Computed values

compound; symmetry; theory; remark; result; lab value
CrRb2Cl4; I4/mmm, no. 139; r²SCAN+rVV10; -; "density of states within about 0.2 eV of the Fermi level 0.118 states/eV per atom; spin polarisation near the Fermi level 100 %; largest spin moment on one atom 3.640 μB"; ordered moment 3.8 μB (K2NiF4 type, for Cr, 4.3 K, neutron scattering)
ScFe4Au; F-43m; HSE06; -; volume 14.8 Å³ per atom; -
Zn4SSeTe2; Amm2, no. 38; r²SCAN; -; "lattice constant a 4.129 Å; lattice constant b 8.256 Å; lattice constant c 11.60 Å; density 5.273 g/cm³; mean distance to the nearest neighbour 2.463 Å"; -
AlB4N4P; R3m, no. 160; PET-OMat-S (machine-learned potential); without LO-TO splitting; highest zone-center phonon 1143 cm⁻¹; -
AlLuB2O6; R-3, no. 148; PBEsol+D3; -; theoretical band gap 5.73 eV; -
3R-WS2; -; rev-vdW-DF2; without LO-TO splitting; highest zone-center phonon 425 cm⁻¹; WS2 (P63/mmc): highest zone-centre phonon 438.3 cm⁻¹ (powder, 300 K, infrared reflectance)
1T-NbS2; P-3m1; LDA (VWN); -; density of states within about 0.4 eV of the Fermi level 0.537 states/eV per atom; -
CrMoV2; Cmmm, no. 65; HSE06; -; theoretical band gap 0.00 eV; -